[DD-RSH-CAM] Br1 Na6 O5 P1 (space group F-43m): theoretical lowest direct band-gap energy E_dir = 6.307 eV
[DFT-HSE06] As3 In7 P3 Sb1 (space group Imm2): theoretical lowest direct band-gap energy E_dir = 0.517 eV
[DFT (LDA)] Cd2 Mg6 Se9 Te3 Zn4 (space group Pm): theoretical lowest direct band-gap energy E_dir = 0.528 eV
[HSE06+D3(BJ)] Bi1 O4 P4 Sb3 (space group P1): theoretical lowest direct band-gap energy E_dir = 1.091 eV
[DFT-HSE06] Al2 N4 Sc1 Y1 (space group I-4m2): theoretical lowest direct band-gap energy E_dir = 2.118 eV, median optical transition energy E_med = 8.105 eV
[DFT (LDA)] C2H9N4Te4P (space group Cc), at p = 2.5 GPa: theoretical lowest direct band-gap energy E_dir = 1.127 eV
[DD-r²SCANH] As4 N3 Na1 O6 (space group P6/mmm): theoretical lowest direct band-gap energy E_dir = 5.595 eV, median optical transition energy E_med = 9.818 eV
[DFT-HSE06] 2H-CuAlO2 (space group P63/mmc), +0.8% uniaxial strain along [11-20]: theoretical lowest direct band-gap energy E_dir = 3.979 eV, energy difference ΔE with respect to the unstrained lattice = 0.522 meV atom⁻¹, uniaxial tensile stress (negative in compression) = 2.169 GPa
[LC-ωPBE] Sr3AsClBr2 (space group P4/mmm), +0.5% biaxial strain in the (001) plane: theoretical lowest direct band-gap energy E_dir = 7.110 eV
[r²SCAN+D4] C8H18As2O4 (space group C2/m), at p = 2 GPa: theoretical lowest direct band-gap energy E_dir = 4.587 eV
[rVV10] fcc Ar (space group Fm-3m), at 3 GPa: theoretical lowest direct band-gap energy E_dir = 8.767 eV; vs experimental value: Ar (Fm-3m) at ambient pressure: band gap = 14.2 eV (exciton series limit in absorption and reflection)
[rev-vdW-DF2] alpha-nitrogen (N), at p = 0.5 GPa (remark: doubtful: the pseudopotential, basis or grid may have caused an error): theoretical lowest direct band-gap energy E_dir = 6.987 eV; vs experimental value: N2 (Pa-3): optical gap = 8.5 eV (film, 6 K, VUV absorption)